crystal & symmetry & case & functional & remark & computed E$_{g}$ [eV] & measured \\
\hline
YCu$_{2}$BiO$_{2}$Se$_{2}$ & Cmm2, orthorhombic & at 15 GPa & GW (G0W0@r2SCAN) & - & 2.16 & - \\
β-MoSi2 & P6222 & -1% uniaxial strain along [11-20] & Hartree-Fock & - & 5.41 & - \\
Cu4FeSi2S7 & C2 & - & DFT (LDA) & not the ground state & 0.00 & - \\
CsRbNaAs & P6$_{3}$mc, hexagonal & - & DD-r2SCANH & - & 1.13 & - \\
AgMg$_{5}$ & I4/mcm, tetragonal & on the lattice of AgIn5 & hybrid DFT (HSE06) & - & 0.00 & - \\
TiSb$_{3}$P & Pm, monoclinic & +3% uniaxial strain along [010] & hybrid DFT (HSE06) & - & 0.00 & - \\
Ag$_{5}$PdAl$_{9}$ & R3, rhombohedral & +3.6% biaxial strain in the (10-10) plane & HSE12s+SOC & - & 0.00 & - \\
HfVSb & I4/mmm, tetragonal & +0.5% biaxial strain in the (110) plane & hybrid DFT (HSE06) & - & 0.00 & - \\
C$_{10}$H$_{4}$Cl$_{4}$N$_{2}$O$_{2}$ & C2/c, monoclinic & - & r2SCAN+D3(BJ) & - & 2.91 & - \\
MoRu$_{4}$Cu & I422, tetragonal & on the lattice of MoCo4Cu & DFT-PBEsol & - & 0.00 & - \\
CsMnBr3 & P63/mmc & +2% biaxial strain in the (0001) plane & HISS & not the ground state & 4.46 & - \\
MnAu$_{6}$Ag$_{2}$ & C2/m, monoclinic & - & hybrid DFT (HSE06) & - & 0.00 & - \\
CsRbIrCl$_{4}$Br$_{2}$ & I-4m2, tetragonal & +2.4% biaxial strain in the (001) plane & AM05 & - & 0.00 & - \\
Sr$_{2}$ZrTiO$_{6}$ & P2$_{1}$/c, monoclinic & - & r2SCAN+rVV10 & - & 3.10 & - \\
Zn$_{4}$SSe$_{3}$ & Pm, monoclinic & - & hybrid DFT (HSE06) & - & 2.51 & - \\
Sc4Po3Te & Pm-3m & - & HISS & - & 0.00 & - \\
SnGe$_{3}$O$_{8}$ & C2/m, monoclinic & - & HSE06@PBE & - & 3.14 & - \\
YNiSb & F-43m & - & hybrid DFT (HSE06) & - & 0.47 & - \\
LaTlS2 & R-3m & on the lattice of LaTlSe2 & WC & - & 2.07 & - \\
MgLa2O4 & Cmce & - & HSEsol & - & 4.78 & - \\
4H-stannic sulfide & - & +2% uniaxial strain along [11-20] & LDA (VWN) & - & 1.03 & unstrained SnS2 (4-layer polytype, P63mc): band gap 2.22 eV (optical absorption) \\
Ru$_{2}$CoPtNi$_{2}$ & P4mm, tetragonal & - & DFT (LDA) & - & 0.00 & - \\
AgZnTe$_{2}$ & I-42d, tetragonal & +1.5% uniaxial strain along [110] & hybrid DFT (HSE06) & - & 0.00 & - \\
Mn$_{4}$ZnGaN$_{2}$ & P-6m2, hexagonal & - & hybrid DFT (HSE06) & - & 0.00 & - \\
YAu$_{2}$Sn$_{2}$ & P4/nmm, tetragonal & - & HSEsol & - & 0.00 & - \\
AsTe2 & C2/m & - & LC-ωPBE & doubtful: the k-points may have missed a band edge, or a crossing of bands & 5.69 & - \\
Zr$_{2}$TiS$_{2}$Se$_{4}$ & P3m1, trigonal & +2% biaxial strain in the (0001) plane & HSE06+D3(BJ) & - & 0.82 & - \\
zirconium triselenide & P2$_{1}$/m, monoclinic & +1.5% shear strain between [010] and [100] & rev-vdW-DF2 & doubtful: the gap is so narrow that the bands may be crossed or inverted & 0.05 & unstrained ZrSe3 (ZrSe3 type, P21/m): optical gap 1.25 eV \\
D019 Ti$_{3}$In & P6$_{3}$/mmc, hexagonal & - & BLYP & - & 0.00 & - \\
Sb$_{4}$GaN$_{4}$As & I-4m2, tetragonal & on the lattice of In4GaN4As & SCAN & - & 0.00 & - \\
LaRhSi$_{2}$ & Cmcm, orthorhombic & +2% uniaxial strain along [010], other dimensions held & r2SCAN-L & - & 0.00 & unstrained LaRhSi2 (oC16 (CeNiSi2 type), Cmcm): band gap 0 eV (a metal, no gap) \\
GeSi5 & C222 & - & DFT-PBEsol & - & 0.35 & - \\